Calculated properties

Experiment gives BaSbO3 (breathing-distorted cubic perovskite, Fm-3m) a smallest direct gap of 2.54 eV (powder, 300 K, diffuse reflectance spectroscopy). HSE predicts that monoclinic BaSbO3 (C2/m) has a computed minimum vertical band gap of 2.769 eV.

SCAN+rVV10 predicts that high-temperature tetragonal NbPO5 has a computed minimum vertical band gap of 4.067 eV.

HSE06+D3 predicts that triclinic C11H24Cl6Tl2Te2 (P-1) has a computed minimum vertical band gap of 3.575 eV and a harmonic mean of the directional hole effective masses of 4.177 m_0.

PBE0 gives Bi2Sb4SeTe8 (P3m1) (+2.25% shear strain between [1-100] and [11-20]) a computed minimum vertical band gap of 0.958 eV.

HSE06+D3 gives C4H16Cl6N2Pt (Immm) a computed minimum vertical band gap of 3.747 eV.

M05-2X predicts that Rb2MgIBr3 (Immm) (at 1.5 GPa) has a computed minimum vertical band gap of 7.521 eV.

r²SCAN predicts that rhombohedral Mg2PbHg4S7 (R3m) has a computed minimum vertical band gap of 0.540 eV.

HSE12s gives monoclinic Cu2HfTe3 (P21/m) a computed minimum vertical band gap of 0.522 eV.

HSE06+D3(BJ) predicts that monoclinic C12H8AuN5O3 (C2) (-0.75% biaxial strain in the (001) plane) has a computed minimum vertical band gap of 2.405 eV and a harmonic mean of the directional hole effective masses of 1.742 m_0.

HISS predicts that monoclinic NaGaHfTe4 (Cm) has a computed minimum vertical band gap of 1.125 eV.

GGA-PBEsol predicts that trigonal ordered Mg0.5Cd0.5Se (P-3m1) has a computed minimum vertical band gap of 0.753 eV.

When unstrained LaAlO3 (perovskite, R-3c) is measured, the band gap is 5.6 eV. GW (G0W0@PBE) predicts that cubic LaAlO3 (Pm-3m) (-1% biaxial strain in the (001) plane) has a computed minimum vertical band gap of 4.822 eV.